First-principles data

crystal & symmetry & system & method & remark & result & measured \\
\hline
MgCd$_{3}$Se$_{2}$Te$_{2}$ & #156 & - & PBE+D3 & doubtful: it includes the strain energy of another functional's geometry & formation enthalpy -0.6 eV per atom & - \\
cubic strontium titanate & #221 & -3% (001) biaxial strain & WC & - & volume per atom 11 Å3/atom & unstrained SrTiO3 (Pm-3m): volume 11.85 Å³/atom (diffraction) \\
intermetallic RuRh & #65 & - & PBEsol & - & formation enthalpy 0.4 eV per atom & - \\
Ca$_{2}$H$_{3}$AsO$_{6}$ & #189 & - & r2SCAN & - & m$_{e}$* 0.58 m_0 & - \\
thallium iodide & #225 & - & PBEsol & - & m$_{e}$* 0.27 m_0 & - \\
Rb$_{2}$Li$_{2}$TeSe$_{3}$ & #156 & at 0.5 gigapascals & PBE+D3(BJ) & - & computed lowest direct bandgap 0.593 eV & - \\
W$_{2}$S$_{3}$Te & #44 & -0.8% (010) biaxial strain & PBE+D3(BJ) & - & computed lowest direct bandgap 0.896 eV & - \\
WP & P63mc & - & PET-MAD-S 1.6 (machine-learned potential) & - & G$_{Hill}$ 16.10 GPa; isotropic Young's modulus in the Voigt–Reuss–Hill (VRH) scheme 46.25 GPa; elastic modulus C$_{11}$ 128.2 GPa; elastic modulus C$_{12}$ 75.33 GPa; elastic modulus C$_{13}$ 125.3 GPa; elastic modulus C$_{33}$ 385.1 GPa & - \\